ZrBrCl (R3m), sheet, 4 layers by rVV10 (remark: doubtful) → work function 4.4 eV
1T-PdSe2 (P-3m1), sheet, 4 layers by HSE06+D3(BJ) → work function 5.2 eV; vs experiment: PdSe2 (puckered pentagonal layered, Pbca): work function 4.88 eV (film, 20 layers, Kelvin probe force microscopy)